- cubic In₂PdF₆ in Fm3̄m: DD-RSH-CAM computed smallest direct gap 3.044 eV
- GaN, +2.4% uniaxial strain along [11-20]: evGW0@r2SCAN (remark: doubtful: the result may have an error that comes from the set-up or the analysis) computed smallest direct gap 3.231 eV [measured: unstrained GaN (P63mc): band gap 3.39 eV (bulk)]
- tetragonal Zn₂CdSTe₂ in I4̄m2, +3% uniaxial strain along [001], other dimensions held: DD-PBE0 computed smallest direct gap 1.473 eV
- Na2TeO4 in I-42m: DFT (LDA) computed smallest direct gap 3.018 eV
- rhombohedral AlInO₃ in R3c: DD-RSH-CAM computed smallest direct gap 5.328 eV
- trigonal ordered Mg₀.₅Hg₀.₂₅Zn₀.₂₅S in P3m1, at 4 GPa: DFT (LDA) computed smallest direct gap 1.125 eV
- orthorhombic GaKH₂ in Cmcm: RS-DDH computed smallest direct gap 2.150 eV
- rhombohedral AlSc₂Y₂N₅ in R3m: GW (G0W0 from r2SCAN) computed smallest direct gap 1.802 eV
- K4HClBr2 in P2/m, +2.25% biaxial strain in the (001) plane, other dimensions held: hybrid DFT (HSE06) computed smallest direct gap 4.875 eV
- orthorhombic CsHO in Cmc2₁, +3% biaxial strain in the (001) plane, other dimensions held: DFT (LDA) computed smallest direct gap 3.767 eV
- orthorhombic B₄PAsSb₂ in Pmm2, at 4 GPa: hybrid DFT (HSE06) computed smallest direct gap 0.844 eV
- monoclinic HgSn₂O₂Cl₂ in C2/m: hybrid DFT (HSE06) computed smallest direct gap 2.886 eV
- rhombohedral InTe in R3̄m: r2SCAN+rVV10 computed smallest direct gap 0.652 eV [measured: InTe (tetragonal TlSe-type, I4/mcm): band gap 0.4 eV (77 K, scanning tunnelling spectroscopy)]
- monoclinic AuPS₂ in Cm, +0.8% uniaxial strain along [001]: DD-RSH-CAM+SOC computed smallest direct gap 1.135 eV
- rocksalt AgCl in Fm3̄m, -1.6% uniaxial strain along [111]: mTASK computed smallest direct gap 4.806 eV [measured: unstrained AgCl (Fm-3m): smallest direct gap 5.15 eV (single crystal, direct transition at zone centre)]
- cubic WLaBaNaO₆ in F4̄3m: DD-PBE0 computed smallest direct gap 4.371 eV
- trigonal ZrK₂F₆ in P3̄1m: DFT (LDA) computed smallest direct gap 6.920 eV
- SrBiS2Cl in C2/m: DD-r2SCANH computed smallest direct gap 3.401 eV
- B20 RuSi, -1% biaxial strain in the (111) plane: PBE0 computed smallest direct gap 1.465 eV [measured: unstrained RuSi (P213): band gap 0.26 eV (electrical transport)]
- orthorhombic BeSiN₂: hybrid DFT (HSE06) computed smallest direct gap 6.663 eV
- ScNbO4 in I41/a: GW (G0W0 from PBEsol) computed smallest direct gap 5.260 eV [measured: ScNbO4 (monoclinic wolframite-type, P2/c): band gap 4.8 eV (powder, UV-vis diffuse reflectance)]
- tetragonal ordered Mg₀.₄Cd₀.₂Zn₀.₄Se in I4̄m2: DFT (LDA) computed smallest direct gap 1.270 eV
- B5PAsSb3 in Imm2, at 1 GPa: hybrid DFT (HSE06) computed smallest direct gap 0.699 eV
- tetragonal In₂ZnGeN₄ in I4̄2m: hybrid DFT (HSE06) computed smallest direct gap 1.537 eV